DFT results

Q: What does PBE0 give for BaTiO3 (Amm2) (-0.8% biaxial strain in the (001) plane) (remark: doubtful: the step to a band edge, which was taken from another method's bands, may not hold here)?
A: The calculated Eg is 4.28 eV.
Experimentally, unstrained BaTiO3 (P4mm) has a band gap of 3.2 eV.

Task: estimate the GFN1-xTB (tight binding) result for ZrSe2 (P42/nmc).
Answer: calculated minimum direct energy gap 0.533 eV
Measurements on ZrSe2 (P-3m1) find a smallest direct gap of 1.61 eV.

Q: What does RPBE give for hcp lithium (shear strain of +5.4% between the [11-20] and [1-100] directions)?
A: The average DOS within approximately ±0.2 eV of the Fermi level is 0.486 states/eV per atom, the average vF is 7.733 10⁵ m/s, the strain energy Es is 1.451 meV/atom and the σ_shear is 0.353 GPa.

Task: estimate the r²SCAN+rVV10 result for cubic Li2PdIn (F-43m) (remark: doubtful).
Answer: softest optical mode frequency at q = 0 (negative if unstable) 142.1 1/cm

Q: What does r²SCAN give for rhombohedral InBPSb (R3m) (under an applied pressure of 6 GPa)?
A: The average volume per atom is 20.5 A^3/atom.

Q: What does HSE give for Mg2Zn2Si4P3N5 (P1) (+2% uniaxial strain along [100])?
A: The calculated Eg is 2.86 eV.

Task: estimate the r²SCAN+D3(BJ) result for In (I-43d) (-3% biaxial strain in the (001) plane, other dimensions held) (remark: doubtful: the k-mesh, or the interpolation on it, may be too coarse).
Answer: average DOS within approximately ±0.2 eV of the Fermi level 0.435 states/eV per atom

Task: estimate the PBE+U result for monoclinic HgCr4O7 (C2/c).
Answer: maximum local spin moment 3.000 μB